Calculated properties

[DFT-PBEsol] rock-salt lanthanum monoantimonide (Fm-3m, no. 225): volume = 34 Å³/atom; vs experimental value: volume 33.93 Å³/atom (diffraction)